Simulation summary

LDA predicts that a (010)-oriented surface of orthorhombic NbWMo (Fmm2) (4.5 Å thin film) has a calculated band gap of 0.00 eV. As measured, GaInO3 (β-Ga2O3 type, C2/m) has a band gap of 3.3 eV (approximate). PBE0@PBE gives rhombohedral GaInO3 (R-3) a calculated band gap of 3.65 eV. HSE06 predicts that GaAlAs2 (Pmn21) has a calculated band gap of 1.74 eV. LDA gives rhombohedral InAlO3 (R3c) a calculated band gap of 2.57 eV. In experiments on bulk AlSb (F-43m), the band gap is 1.63 eV (300 K, bulk). rev-vdW-DF2 gives a (100)-oriented surface of tetragonal AlSb (I-4m2) (16.3 Å thin film) a calculated band gap of 0.00 eV. r2SCAN gives In2AsN (P-4m2) a calculated band gap of 0.00 eV. B3LYP predicts that In4AsP2Sb (P-42m) (remark: doubtful: the run may have ended in a false, metastable or unconverged electronic or spin state) has a calculated band gap of 0.00 eV. PBE gives a two-dimensional structure of PtSTe a calculated band gap of 0.86 eV. HSE06@PBE predicts that KLaSn2O6 (Amm2) has a calculated band gap of 2.72 eV. As measured, bulk SiO2 (P42/mnm) has an optical gap of 8.75 eV (single crystal, 290 K, optical absorption threshold). PBEsol gives a (001)-oriented surface of rutile-type SiO2 (6.7 Å thin film) a calculated band gap of 2.31 eV. AM05 predicts that tetragonal CoRu (P4/mmm) has a calculated band gap of 0.00 eV. vdW-DF gives a (11-20)-oriented surface of rhombohedral HfZrCN (R3m) (4.9 Å thin film) a calculated band gap of 0.00 eV. HSEsol predicts that a sheet of InBiBr6 has a calculated band gap of 3.89 eV. PBEsol gives a (100)-oriented surface of tetragonal ordered PbS0.4Se0.6 (I4/mmm) (8.5 Å thin film) a calculated band gap of 1.02 eV. In experiments on bulk Li2O (Fm-3m), the band gap is 8.0 eV (single crystal). PBE+D3(BJ) predicts that a (111)-oriented surface of cubic Li2O (Fm-3m) (10.6 Å thin film) has a calculated band gap of 2.91 eV. HSE06@PBE predicts that a (110)-oriented slab of LiI (~11 Å thick, outermost I replaced by Cl) has a calculated band gap of 3.77 eV.